Computed values

orthorhombic diarsenic trioxide [Cmc21, No. 36] by DFT (r2SCAN) -> mean atomic volume 17.7 Å3/atom [observed: As2O3 (P21/c): volume 15.30 Å³/atom (diffraction)]
hexagonal intermetallic HfRe2 [P63/mmc, No. 194] by DFT (PBE) -> mean atomic volume 17.4 Å3/atom
KSbO3 [R-3] by DFT (r2SCAN) -> mean atomic volume 15.4 Å3/atom [observed: volume 15.11 Å³/atom (diffraction)]
Ir3Se8 [R-3] by DFT (r2SCAN) -> mean atomic volume 19.8 Å3/atom
CuCdI3 [R-3m] by optB86b-vdW -> mean atomic volume 31.9 Å3/atom
monoclinic zirconium copper phosphide Zr2Cu3P4 [Pm, No. 6] by DFT (r2SCAN) -> mean atomic volume 16.6 Å3/atom
triclinic Pd4Nd8PbBa3O20 [P1, No. 1] by DFT (r2SCAN) -> mean atomic volume 15.1 Å3/atom
Be2AsI [P-3m1] by HSE06+D3 -> mean atomic volume 20.0 Å3/atom